Ag2Mg4Sr in P4_2/mnm, no. 136 by r2SCAN meta-GGA → net magnetic moment μ 0.00 Bohr magnetons per atom
mullite-type Al4Bi2O9 by HSE06 hybrid DFT → mean atomic volume 11.9 Å3/atom [expt.: volume = 11.91 Å³/atom (300 K, diffraction)]
Cu72Si23Bi in P-6m2, no. 187 by r2SCAN meta-GGA → net magnetic moment μ 0.00 Bohr magnetons per atom
beta-LuBO3, compare: structure by PBEsol against the same structure relaxed again → PBEsol energy above the lower-energy polymorph reported for this attempt 46 meV atom⁻¹
HgMg2F6 in P4_2/mnm, no. 136 by HSE06 hybrid DFT → calculated energy band gap 4.82 eV
ZrGaSe in P4/nmm, no. 129, neutral Zr-site vacancy (V_Zr), under zirconium-rich conditions by r2SCAN+rVV10 → E_form 4.19 eV
(0001)-oriented Ta3HfC2 surface in P-3m1, no. 164 by r2SCAN meta-GGA (remark: on (0001), nearest to Ta) → kinetic barrier to dissociative adsorption of H2 gas with the r2SCAN meta-GGA 0.05 eV
MgScB in P-3m1, no. 164 by r2SCAN meta-GGA → mean atomic volume 16.7 Å3/atom
CrZr5Sb2 in I4/mcm, no. 140 by r2SCAN meta-GGA → B_0 110 GPa
Bi3PbMg5Li3 in R3m, no. 160 by r2SCAN meta-GGA → mean atomic volume 26.1 Å3/atom
(100)-oriented Cd2MgTe2S surface in Cmc2_1, no. 36 by r2SCAN+rVV10 → ionisation energy 6.14 eV
(02-21)-oriented Ga2Ti6C surface in P-3m1, no. 164 by r2SCAN meta-GGA → work function φ 4.01 eV
FeLa4Si5O18 in Pm, no. 6 by HSE06 hybrid DFT → calculated energy band gap 2.21 eV
HfNi4Pd in F-43m, (211) surface by r2SCAN meta-GGA → surface energy 2.44 J/m^2
BiScSe3 in P21/m by r2SCAN meta-GGA → B_0 29 GPa
Ru2Bi5O12 in C2/m, no. 12 by r2SCAN+rVV10 → mass density 8.83 g/cm3, cohesive energy per atom 4.46 eV atom⁻¹